With PBE, we obtain for Ge3Si3N8 [P-6] (at 10 GPa) a calculated band gap of 3.37 eV. With LDA, we obtain for Sn2STe [Pm] (+1.5% biaxial strain in the (010) plane) a calculated band gap of 0.00 eV. With PBE, we obtain for ZnSiO3 [C2/m] (+1% uniaxial strain along [010]) a calculated band gap of 2.67 eV. Experiment gives unstrained Si (4-layer polytype, P63/mmc) a band gap of 1.2 eV (optical transmission). Calculations on lonsdaleite Si (+3.6% isotropic strain within the (0001) plane) with GW (G0W0@LDA) yield a calculated band gap of 0.89 eV. Calculations on AlB3As4 [P-43m] (-4.5% isotropic strain within the (001) plane) with HSE06 yield a calculated band gap of 0.98 eV. Calculations on ordered Sc0.5In0.5N [P4/mmm] (-1% strain applied along the [110] axis) with GW (G0W0@PBE) yield a calculated band gap of 0.97 eV. Calculations on Pb2AsTaO6 [Amm2] (uniaxially strained by +2% along [001], zero transverse strain) with HSE06@PBE yield a calculated band gap of 1.72 eV. With HSE06, we obtain for 2H-CuAlO2 a calculated band gap of 3.55 eV. As measured, ZnO (P63mc) has a band gap of 3.2 eV (bulk). With r²SCAN+D3(BJ), we obtain for rock-salt ZnO a calculated band gap of 1.44 eV. With PBEsol, we obtain for KBiHf2O6 [Amm2] (+1.5% isotropic strain within the (100) plane) a calculated band gap of 3.53 eV. With LDA, we obtain for In3AuP4 [Pmmm] a calculated band gap of 0.00 eV. Calculations on NbW3S7Se [P3m1] (+2% uniaxial strain along [1-100], other dimensions held) with r²SCAN+rVV10 yield a calculated band gap of 0.00 eV. With HSE06, we obtain for TiSn3S4Se4 [Cm] (-3% strain applied along the [100] axis) a calculated band gap of 0.59 eV. Calculations on Bi2Ga2Al2Se9 [Pbam] with HSE06@PBE yield a calculated band gap of 1.33 eV. Measurements on unstrained TaSi2 (P6422) find a band gap of 0 eV (a metal, no gap). Calculations on C40 TaSi2 [P6_422] (-3% strain applied along the [1-100] axis) with PBEsol yield a calculated band gap of 0.00 eV. Experiment gives Mg0.2Zn0.8O (alloy, wurtzite, P63mc) an optical gap of 3.75 eV (film, 300 K, nominal composition, Mg fraction 0.1725 by EDX, Tauc plot of absorption). Calculations on ordered Mg0.2Zn0.8O [C2/m] (+1.5% strain applied along the [001] axis) with PBEsol+D3(BJ) yield a calculated band gap of 1.29 eV. With r2SCAN, we obtain for LaInV2O8 [I-4m2] a calculated band gap of 2.86 eV. Calculations on Al3NP2 [C222] with r2SCAN yield a calculated band gap of 0.41 eV. Calculations on a sheet of CdH2O2 with HSE06 yield a calculated band gap of 3.70 eV. Calculations on WMo2S6 [Cm] (-0.75% strain applied along the [010] axis) with PBE+D3(BJ) yield a calculated band gap of 0.83 eV. Calculations on CdHgSSe [R3m] (-1% uniaxial strain along [0001]) with PBEsol yield a calculated band gap of 0.00 eV. Calculations on ordered Sc0.5Al0.5N [I4_1/amd] (at 9 GPa) with PBE yield a calculated band gap of 0.89 eV. With PBEsol, we obtain for Pt5Al3 [Pbam] a calculated band gap of 0.00 eV. Measurements on Se (P3121) find a band gap of 1.8 eV (grey (trigonal)). With HSE06, we obtain for Se [P3_121] a calculated band gap of 1.06 eV. With PBE, we obtain for LuTaN2F2 [P-4m2] a calculated band gap of 2.35 eV. As measured, SbNa3 (hexagonal, Na3As type, P63/mmc) has a band gap of 1.1 eV (n-type). Calculations on cubic SbNa3 with HSE06@PBE yield a calculated band gap of 1.08 eV. With r2SCAN, we obtain for HfTa4NbC6 [P3m1] a calculated band gap of 0.00 eV. With PBE+U, we obtain for Cd2TiGeO6 [R3] (-1% biaxial strain in the (0001) plane) a calculated band gap of 2.24 eV. With LDA, we obtain for Hg2CdTe3 [C2] (-1.2% isotropic strain within the (001) plane) a calculated band gap of 0.17 eV. Calculations on In2GeSiO7 [Cm] with HSE06@PBE yield a calculated band gap of 3.95 eV. Calculations on Ga3PAs2 [Imm2] with PBEsol yield a calculated band gap of 0.85 eV. Calculations on SrMgSi [P4/nmm] with WC yield a calculated band gap of 0.00 eV.